orthorhombic Ca$_{2}$Pt$_{2}$Al [Immm] | r²SCAN-L | density of electronic states g(E) within roughly 0.4 eV on either side of the Fermi level 0.425 states/eV per atom
gamma′-TiCo$_{3}$ | r²SCAN+rVV10 (remark: doubtful) | density of electronic states g(E) within roughly 0.4 eV on either side of the Fermi level 0.742 states/eV per atom | spin polarization near the Fermi level -89.94 % | largest local magnetic moment (spin contribution) 1.272 Bohr magnetons
tetragonal Mg$_{2}$LiY [P4/mmm], 3:3 superlattice | GGA-PBEsol | formation enthalpy -0.07 eV/atom
SrPbBr [R-3m] | SevenNet-l3i5 (machine-learned potential) | K$_{0}$ 27 GPa
CdSiAsP [P-4], 2 + 2 superlattice | HSE | formation enthalpy -0.23 eV/atom
cubic LaScAl$_{4}$ [F-43m], 1:1 superlattice | r²SCAN | mean atomic volume 20.4 Å³/atom
monoclinic CaAu$_{2}$Sn$_{2}$ [C2/m] | HSE | density of electronic states g(E) within roughly 0.4 eV on either side of the Fermi level 0.306 states/eV per atom
tetragonal Li$_{2}$RuIrNi$_{2}$Ga$_{2}$ [P-4m2], 2:2 superlattice | SevenNet-l3i5 (machine-learned potential) | formation enthalpy -0.28 eV/atom
CrFePt6 [Pmma], 2 + 2 superlattice | GGA-PBEsol | density of electronic states g(E) within roughly 0.4 eV on either side of the Fermi level 1.169 states/eV per atom | spin polarization near the Fermi level 7.13 % | largest local magnetic moment (spin contribution) 3.254 Bohr magnetons | orbital magnetic moment μ$_{L}$ of the most magnetic species 0.072 Bohr magnetons
trigonal Sr$_{2}$AgHgBi$_{2}$ [P3m1], 2:2 superlattice | GGA-PBEsol | density of electronic states g(E) within roughly 0.4 eV on either side of the Fermi level 0.305 states/eV per atom | polycrystalline shear modulus in the Voigt-Reuss-Hill approximation 16.25 GPa | Young's modulus (Voigt–Reuss–Hill average) 42.34 GPa | ν$_{H}$ 0.303 | longitudinal sound velocity v$_{l}$ (polycrystalline) 2.645 km/s | polycrystalline shear wave velocity 1.406 km/s
MgCo2Zn3Sn2 [P3m1] | MACE-MPA-0 (machine-learned potential) | K$_{0}$ 100 GPa
rutile-type CaBr$_{2}$ | LDA | mean atomic volume 31.0 Å³/atom [experiment: CaBr2 (Pnnm): volume = 32.74 Å³/atom (diffraction)]
monoclinic Ti$_{3}$Nb$_{3}$Si$_{2}$ [P2$_{1}$/m], 2:2 superlattice | AM05 (remark: doubtful: it includes the strain energy of another functional's geometry) | formation enthalpy -0.40 eV/atom
tetragonal Cu$_{3}$In [I4/mmm] | PET-OMAD-S (machine-learned potential) | formation enthalpy 0.02 eV/atom
NbSeTe, sheet, two layers, turned 180°, Se over a hollow | r²SCAN+D3(BJ) (remark: doubtful) | E$_{vac}$ − E$_{F}$ 5.18 eV
orthorhombic LaCuZn$_{2}$Ge [Imm2] | SOGGA | formation enthalpy -0.46 eV/atom
hexagonal TaPt$_{3}$ [P-6m2] | RPA@r²SCAN | formation enthalpy -0.36 eV/atom
InAsSSe2 [P3m1, No. 156] | rev-vdW-DF2 | m$_{e}$* 0.18 m_e
HfBiSb [P4/nmm], 1 + 1 superlattice | HSE | formation enthalpy -0.25 eV/atom
LaAmI6 [P-6], 1 + 1 superlattice | HSE | net magnetization 0.75 μB per atom
tetragonal Na$_{2}$SrCaSb$_{2}$ [P-4m2], 3:3 superlattice | r²SCAN | mean atomic volume 35.2 Å³/atom
tetragonal HfTiGe [P4/nmm] | PBEsol+DMFT | highest long-lived on-site d-electron moment in the paramagnetic (PM) phase 0.282 Bohr magnetons | largest instantaneous d-shell magnetic moment 1.658 Bohr magnetons | quasiparticle mass enhancement factor m*/m$_{b}$ 1.224
rhombohedral Sc$_{4}$RuAg$_{2}$Ga [R-3m] | SevenNet-0 (machine-learned potential) | K$_{0}$ 79 GPa
orthorhombic Mn$_{2}$FeIr$_{2}$CoAlGa [Pmm2], 1:1 superlattice | HISS | net magnetization 1.57 μB per atom